TlH2PO3 (Pna21): theory against experiment

Volume. Calculations give 14.44 Å³/atom with r²SCAN. Measurements give 14.14 Å³/atom (150 K, diffraction).